Fe₂GeMnN (space group I4/mcm), (100) face, 5.1 Å film; DFT-HSE06 (remark: not the ground state); near-Fermi-level density of states (DOS, window half-width ≈ 0.2 eV): 0.266 states/eV per atom; degree of spin polarisation around EF: 35.85 %; maximum spin magnetic moment on a single atom: 3.255 μ_B
Ag₂Pt₇ (space group P3̄1m); HSE12s; near-Fermi-level density of states (DOS, window half-width ≈ 0.4 eV): 0.710 states/eV per atom
HgMgO₂ (space group R3̄m), Ca substituting for Mg (CaMg), 1 in 13; DFT-HSE06; theoretical largest gap near EF: 3.343 eV; theoretical occupied-unoccupied gap: 3.343 eV
AlB2-type tantalum diboride, Cd substituting for Ta (CdTa), 1 in 24; r2SCAN+SOC; near-Fermi-level density of states (DOS, window half-width ≈ 0.4 eV): 0.298 states/eV per atom
MoPd₇ (space group I4/mmm), (100) face, 7.8 Å film; DFT-HSE06 (remark: doubtful: it includes the strain energy of another functional's geometry); surface energy per unit area: 1.70 J m⁻²
MnFeSnF6 (space group C2); DFT-PBEsol; maximum spin magnetic moment on a single atom: 4.330 μ_B
YMnC2 (space group P63/mmc), (11-20) surface, 5.0 Å film; PBEsol+DMFT; theoretical energy band gap: 0.00 eV
Cu3Au-type Pt₃Ti; TPSS; near-Fermi-level density of states (DOS, window half-width ≈ 0.4 eV): 0.763 states/eV per atom
IrRhCoAl3 (space group P4mm), (110) surface, 4.2 Å film; DFT-r2SCAN; surface energy per unit area: 2.22 J m⁻²
Cd6S4SeTe (space group P1), Zn substituting for Cd (next to 3 S and 1 Se), 1 in 24; DFT-HSE06; theoretical largest gap near EF: 1.242 eV; theoretical occupied-unoccupied gap: 1.242 eV
NbNi₄Pt (space group F4̄3m); DFT (LDA) (remark: doubtful: it includes the strain energy of another functional's geometry); formation energy: -0.39 eV atom⁻¹
TaNiGe (space group P-62m); vdW-DF3-opt2; near-Fermi-level density of states (DOS, window half-width ≈ 0.4 eV): 0.691 states/eV per atom
Cu₂MoTe₄ (space group I4̄), neutral Mo-on-Cu antisite (MoCu), 35-atom cell, from the pure elements; MACE-MPA-0 (machine-learned potential) (remark: doubtful: it includes the strain energy of another functional's geometry); E_form: 0.79 eV
palladium monosulfide (space group P3̄m1), neutral Pd vacancy (VPd), under +2% of biaxial strain in the (0001) plane, 36-atom cell; DFT-PBEsol; near-Fermi-level density of states (DOS, window half-width ≈ 0.4 eV): 0.602 states/eV per atom
C₁₀N₂O₃Zr₁₅ (space group Cm), close pair; BLYP (remark: doubtful: it includes the strain energy of another functional's geometry); energy of the pair relative to the two isolated defects: 0.071 eV
KAuCl2 (space group P63/mmc), (11-20) surface, 5.0 Å film; DFT-r2SCAN; electron affinity: 2.14 eV
BaCaAsF, (101) film, about 8 Å thick (on the ordered crystal's own axes); DFT-r2SCAN; electron affinity: 1.76 eV
Hg₃Te₄Zn (space group R3m), (112̄0) face, 6.8 Å film; DFT-PBEsol; theoretical lowest direct bandgap: 0.941 eV
calcium-intercalated graphite (C₆Ca), Zr substituting for Ca (ZrCa), 1 in 8; MS-B86bl (remark: doubtful: it includes the strain energy of another functional's geometry); substitution energy E_sub: 1.14 eV
FrH₃K₂ (space group P3̄m1), (112̄0) face, 4.1 Å film; DFT-HSE06; theoretical lowest direct bandgap: 3.254 eV
Al₅CuTi₆ (space group Cmmm), neutral Ti vacancy (VTi) (next to 6 Al, 2 Cu and 4 Ti), 36-atom cell, from the pure elements; TM (remark: doubtful: it includes the strain energy of another functional's geometry); E_form: 2.36 eV
LaN₂OTa (space group Pmc2₁), C substituting for N (CN) (4-fold site), 1 in 16; DFT-PBEsol; theoretical largest gap near EF: 0.546 eV; theoretical occupied-unoccupied gap: 0.021 eV [experiment: undoped LaN2OTa (perovskite): optical gap 2.0 eV (powder, 298 K, diffuse reflectance onset)]
AsNi₅Zr (space group P4/mmm); MS0; near-Fermi-level density of states (DOS, window half-width ≈ 0.4 eV): 0.429 states/eV per atom
CuFe₂InSe₄ (space group I4̄2m), neutral In interstitial (Inᵢ), 32-atom cell; DFT-r2SCAN (remark: doubtful: the moment doesn't fit the electron count, so bands are partly filled on this k-mesh); total magnetization of the cell: 0.580 μ_B; maximum spin magnetic moment on a single atom: 3.325 μ_B
Al₂CeIn₆Pd₂ (space group C2/m); PET-OMat-S (machine-learned potential); polycrystalline shear wave velocity: 1.806 km/s; θD from elastic constants: 213.9 K
Nb₂Ru (space group P3̄m1), (112̄0) face, 4.5 Å film; DFT-HSE06; near-Fermi-level density of states (DOS, window half-width ≈ 0.2 eV): 0.852 states/eV per atom
AlIr₂Mg₃Y₃ (space group P31m), Ag substituting for Ir (AgIr), 1 in 6; vdW-DF3-opt2; near-Fermi-level density of states (DOS, window half-width ≈ 0.4 eV): 0.641 states/eV per atom
PtSSe₃Zr (space group Pm); HSE06+D3; cell length a: 6.055 Å; lattice parameter b: 3.686 Å; lattice parameter c: 6.083 Å; mass per unit volume: 6.791 g/cm³; mean distance to the closest neighbouring atom: 2.485 Å; ∠(a, c) of the conventional cell: 90.13 deg
CdHg₂STe₂ (space group Cmc2₁); DFT-PBEsol; bulk modulus B: 47 GPa
half-Heusler ZrNiGe (space group F-43m), (110) surface, 8.2 Å film; vdW-DF; ionisation energy: 3.45 eV
spinel GeCu2O4 (space group I41/amd); DFT-r2SCAN; maximum spin magnetic moment on a single atom: 0.687 μ_B [experiment: ordered moment 0.89 μB (for Cu, roughly, at 2 K, by neutron diffraction, on a powder)]
NiRu₄Y₅ (space group P4/mmm), (101) face, 6.6 Å film; DFT-HSE06; work function Φ: 3.34 eV